Computed values

crystal	symmetry	case	functional	remark	top zone-centre optical mode [cm-1]	experiment
YBaCuFeO5	P4mm, #99	uniaxial [001] strain of +2%, laterally clamped	PET-OMat-S (machine-learned potential)	not the ground state; without LO-TO splitting	599	unstrained YBaCuFeO5 (alloy, P4/mmm): highest zone-centre phonon 675 cm⁻¹ (300 K, Raman)
Pb3Zn2S2Se3	R3m, #160	cell parameters taken from Pb3Sn2S2Se3	PBEsol	without LO-TO splitting	218	-
AgLaY	Cmcm	-	PBEsol	without LO-TO splitting	153	-
LaOsSi3	I4mm, #107	-	PBEsol	without LO-TO splitting	402	-
BaSrCdP2	Cmc21, #36	cell parameters taken from BaSrZnP2	PBEsol	without LO-TO splitting	290	-
Cs3Bi2Br9	P-3m1, #164	(0001) plane strained biaxially by -3%	r2SCAN	without LO-TO splitting	195	unstrained Cs3Bi2Br9 (vacancy-ordered layered perovskite, P-3m1): highest zone-centre phonon 190 cm⁻¹ (300 K, Raman spectroscopy)
K2HgBr3Cl	Cm, #8	-	r2SCAN	without LO-TO splitting	246	-
Ni2CuAl3	Cmmm, #65	-	PBEsol	without LO-TO splitting	344	-
In4AlP4As	I-4m2	at 1 GPa	r2SCAN	without LO-TO splitting	413	-
Mg2PN3	Cmc21, #36	(100) plane strained biaxially by +2%	PBEsol	without LO-TO splitting	972	-
Y2C3N6	C2/m, #12	(001) plane strained biaxially by -3%	HISS	without LO-TO splitting	2195	-
CoAl4As4Se	R3m, #160	-	PET-OMat-S (machine-learned potential)	without LO-TO splitting	363	-
MoPd4	I4/m, #87	(001) biaxial strain, ε∥ = +3%, ε⊥ = 0	PBEsol	without LO-TO splitting	193	-
CaAg2S2	P-3m1, #164	-	PET-MAD-S 1.6 (machine-learned potential)	without LO-TO splitting	246	-
ZrRuFeSn	F-43m	+2.4% uniaxial strain along [110]	HSEsol	without LO-TO splitting	249	-
CaTiSb2	R3m, #160	-	AM05	without LO-TO splitting	226	-